r2SCAN meta-GGA run on rhombohedral barium hexafluorozirconate in R-3, no. 148 finished: atomic volume = 14.9 Å³/atom [experiment: BaZrF6 (Cmme): volume = 15.02 Å³/atom (293 K, diffraction)]
r2SCAN meta-GGA run on zinc blende scandium nitride in F-43m, no. 216 finished: atomic volume = 14.4 Å³/atom [experiment: ScN (Fm-3m): volume = 11.39 Å³/atom (diffraction)]
r2SCAN meta-GGA run on triclinic KBaScGe2O7 in P-1, no. 2 finished: atomic volume = 14.8 Å³/atom
r2SCAN meta-GGA run on tetragonal ZrCuGe2 in P4/nmm, no. 129 finished: atomic volume = 16.5 Å³/atom
r2SCAN meta-GGA run on cubic Y2RhPt in Fm-3m, no. 225 finished: atomic volume = 20.5 Å³/atom
r2SCAN meta-GGA run on tetragonal Ir5Ga3B2 in P4/mbm, no. 127 finished: atomic volume = 12.8 Å³/atom
vdW-DF-cx run on trigonal La2PI2 in P-3m1, no. 164 finished: atomic volume = 34.4 Å³/atom
r2SCAN meta-GGA run on Heusler ScNi2Al finished: atomic volume = 13.6 Å³/atom